Calculated properties

We ran HSE06@PBE on a freestanding sheet of Ge<sub>2</sub>SSe in P2<sub>1</sub>/m, No. 11 (1 layer) and found that its ionisation energy is 4.82 eV. Experiment gives Ge2SSe (alloy, Pnma) an ionisation energy of 5.6 eV (XPS).
When CsRbSb2O6 in Fm-3m is calculated with DFT-PBEsol, the atomic volume is 13.7 Å³ per atom.
When W replacing Mo (W<sub>Mo</sub>) in MoSTe in P6<sub>3</sub>mc, No. 186 (1 in 8) is calculated with PBE+D3(BJ), the substitutional energy is 0.39 eV.
When Zn3SO2 in Cmc21 is calculated with DFT (r2SCAN), the lattice constant a is 10.32 angstrom, the unit cell dimension b is 5.880 angstrom, the c-axis lattice parameter is 5.545 angstrom, the D<sub>calc</sub> is 5.138 g/cm³, the mean distance to the closest neighbouring atom is 2.042 angstrom and the closest atom–atom distance is 1.986 angstrom.